| formula | symmetry | system | method | heat of formation [eV atom⁻¹] | experiment |
|---|---|---|---|---|---|
| Ba2LaTaO6 (barium lanthanum tantalum oxide) | C2/m, monoclinic | - | DFT (r2SCAN) | -3.38 | - |
| MgTa2N3 (magnesium tantalum nitride) | Immm, orthorhombic | - | DFT (r2SCAN) | -1.24 | - |
| Y3As2S | Immm, orthorhombic | - | DFT (r2SCAN) | -2.01 | - |
| Ti6Nb17MoO36 (titanium niobium molybdenum oxide) | P1, triclinic | - | r²SCANh | -2.79 | - |
| MgIn2GeN4 | I-42m, tetragonal | - | HSE06+D3 | -0.34 | - |
| Lu-Cu-Ga compound Lu2Cu2Ga3 | Cmmm, orthorhombic | - | DFT (r2SCAN) | -0.42 | - |
| Y3Fe5O12 | Ia-3d | - | DFT (r2SCAN) | -2.55 | formation enthalpy -4980 kJ/mol, or -2.58 eV/atom (cubic garnet, powder, 298 K, oxide melt drop solution calorimetry) |
| ScHf4N6 (scandium hafnium nitride) | C2/m, monoclinic | - | DFT (r2SCAN) | -1.94 | - |
| Na2AsSe2S | C2/m, monoclinic | - | vdW-DF3-opt2 | -0.64 | - |
| TaHSe | R-3m, rhombohedral | - | rev-vdW-DF2 | -0.47 | - |
| Sc8As4Se3 | C2/m, monoclinic | - | DFT-PBEsol | -1.45 | - |
| YHf3Ir2 | Fd-3m | - | DFT (r2SCAN) | -0.64 | - |
| FeSi4P4 | P1 | - | DFT (r2SCAN) | -0.27 | - |
| BiSc4Te3 (bismuth scandium telluride) | P63/mmc, hexagonal | - | DFT (r2SCAN) | -1.22 | - |
| Mg2SiO4 | Cmc21, orthorhombic | - | DFT (r2SCAN) | -2.87 | Mg2SiO4 (forsterite, Pnma): formation enthalpy -2174.4 kJ/mol (298 K, assessed for consistency with phase equilibria) |
| V5C2 (vanadium carbide) | P-1, triclinic | spin-paired calculation | DFT (r2SCAN) | -0.44 | - |
| Rb2Pt2Ge (rubidium platinum germanide) | Cccm, orthorhombic | spin-paired calculation | optB86b-vdW | -0.28 | - |
| NiTi4S8 | C2/m | - | DFT (r2SCAN) | -1.42 | - |
| PdPt2Te6 (palladium platinum telluride) | P-31m, trigonal | - | r²SCAN+rVV10 | -0.40 | - |
| LaCoSi | P4/nmm | - | rev-vdW-DF2 | -0.68 | - |
| SrGaP | P4/nmm | - | DFT (r2SCAN) | -0.81 | - |
| Sr7Ag8In(AsO4)8 | P1 | - | hybrid DFT (HSE06) | -1.61 | - |
| In2V2O7 (indium vanadium oxide) | Fd-3m, cubic | - | r²SCAN+U+rVV10 | -2.17 | - |
| Sb14Te13S8 | R-3, rhombohedral | - | r²SCAN+rVV10 | -0.18 | - |
| Pr2Ti3O8Cl2 | Pbcn, orthorhombic | - | DFT (r2SCAN) | -3.35 | - |
| CuSbAs2 | I-42d, tetragonal | - | HSE06+D3 | 0.12 | - |
| Nd2Ga2Te | R-3m | - | DFT (r2SCAN) | -1.23 | - |
| Ca-Rh-Bi compound CaRhBi | Pnma, orthorhombic | spin-paired calculation | DFT (r2SCAN) | -0.65 | - |
| BaYb2CoO5 | Pnma | - | r²SCAN+U | -2.92 | - |
| HgZn8Fe3(PO4)8 | P-1, triclinic | - | r²SCAN+U | -2.15 | - |
| TiNb2C2 (titanium niobium carbide) | C2/c, monoclinic | - | DFT (r2SCAN) | -0.70 | - |
| LaSi2P6 | Cmc21 | - | DFT (r2SCAN) | -0.57 | - |